DFT results

Ni3(AsO4)2 (space group Cmce) by r2SCAN meta-GGA → ΔH<sub>f</sub> -1.32 eV/atom [experiment: Ni3(AsO4)2 (phase not stated): formation enthalpy = -1849.3 kJ/mol, or -1.4744 eV/atom (298.15 K)]
monoclinic CGa<sub>2</sub>Zr<sub>6</sub> (space group P2<sub>1</sub>/c) by DFT (PBEsol) → crystal density 6.73 g/cm³, formation energy ΔE<sub>cp</sub> relative to the most competing phases 99 meV/atom, N(E<sub>F</sub>) 1.01 per eV per atom
orthorhombic GeNbRh (space group Pnma) by r2SCAN+rVV10 → compression modulus 227 GPa
FeSi-type RuSi by HSE06 hybrid DFT → theoretical band gap E<sub>g</sub> 0.74 eV [experiment: band gap = 0.31 eV (activated resistivity)]